* AuCu3-type ScIn$_{3}$: r²SCAN mean atomic volume 22.7 Å3/atom; vs experimental value: volume 22.18 Å³/atom (diffraction)
* 211 MAX phase Zr$_{2}$CAl: PBEsol mean atomic volume 17.1 Å3/atom
* Si6CSn5 in Cm, -1.2% uniaxial strain along [100]: PET-OMat-S (machine-learned potential) mean atomic volume 22.2 Å3/atom
* rhombohedral Li$_{2}$HfMoO$_{6}$ in R$\bar{3}$, No. 148: PBEsol+U mean atomic volume 10.7 Å3/atom
* tetragonal Al$_{3}$Ge$_{2}$ in P4/mbm, No. 127: PBE mean atomic volume 18.2 Å3/atom
* hexagonal La$_{5}$Pb$_{3}$ in P6$_{3}$/mcm, No. 193: r²SCAN mean atomic volume 35.5 Å3/atom
* tetragonal Sn$_{2}$FeNbO$_{6}$ in P4/mmm, No. 123, under an applied pressure of 1.5 GPa: PBEsol mean atomic volume 11.9 Å3/atom
* MgSe2O5 in C2/c: PET-OMat-S+D3(BJ) (machine-learned potential) mean atomic volume 13.4 Å3/atom
* rhombohedral ReSSe in R3m, No. 160: PBE+D3(BJ) mean atomic volume 17.9 Å3/atom
* trigonal Sn$_{2}$CSi in P3m1, No. 156, under an applied pressure of 4.5 GPa: MACE-MPA-0 (machine-learned potential) mean atomic volume 20.6 Å3/atom
* rhombohedral CdZn$_{6}$Se$_{2}$Te$_{5}$ in R3m, No. 160: Stillinger-Weber (force field) mean atomic volume 27.4 Å3/atom
* cubic elpasolite K$_{2}$NaCrF$_{6}$: MACE-MPA-0 (machine-learned potential) mean atomic volume 15.3 Å3/atom; vs experimental value: volume 14.17 Å³/atom (293 K, diffraction)
* tetragonal Fe$_{7}$Co$_{4}$Ni$_{3}$ in P4/mmm, No. 123, uniaxial strain ∥ [001]: +1%: PBE mean atomic volume 11.5 Å3/atom
* rhombohedral CdCl$_{2}$ in R$\bar{3}$m, No. 166, uniaxial strain ∥ [1$\bar{1}$00]: +0.75%: PET-OMat-S+D3(BJ) (machine-learned potential) mean atomic volume 25.3 Å3/atom; vs experimental value: unstrained CdCl2 (R-3m): volume 24.94 Å³/atom (diffraction)
* SnGe8Si in Cm: PBEsol mean atomic volume 23.6 Å3/atom
* tetragonal In$_{4}$PAs$_{3}$ in I$\bar{4}$2m, No. 121: PBE mean atomic volume 28.8 Å3/atom
* monoclinic BaV$_{3}$O$_{8}$ in P2$_{1}$/m, No. 11: PBE+U mean atomic volume 14.2 Å3/atom
* tetragonal Sr$_{6}$CN$_{2}$Te in P4/mmm, No. 123, under an applied pressure of 2 GPa: PBEsol mean atomic volume 24.4 Å3/atom
* trigonal Te, uniaxial strain ∥ [11$\bar{2}$0]: +1.5%: PBE+rVV10L mean atomic volume 33.6 Å3/atom; vs experimental value: unstrained Te (P3221): volume 33.77 Å³/atom (diffraction)
* tetragonal Hf$_{4}$ZrN$_{5}$ in I4/m, No. 87, (001) biaxial strain, ε = +1.6%: PBEsol mean atomic volume 11.7 Å3/atom
* rhombohedral IrCu in R$\bar{3}$m, No. 166: PET-OMAD-S (machine-learned potential) mean atomic volume 12.9 Å3/atom
* WIr3O8 in Cmmm: PBE mean atomic volume 11.2 Å3/atom
* monoclinic HfNbTi$_{2}$O$_{8}$ in Cm, No. 8, (001) biaxial strain, ε = +0.75%: PBE mean atomic volume 13.5 Å3/atom
* rhombohedral Ga$_{3}$InN$_{4}$ in R$\bar{3}$m, No. 166, under an applied pressure of 20 GPa: PET-OMat-S+D3(BJ) (machine-learned potential) mean atomic volume 9.5 Å3/atom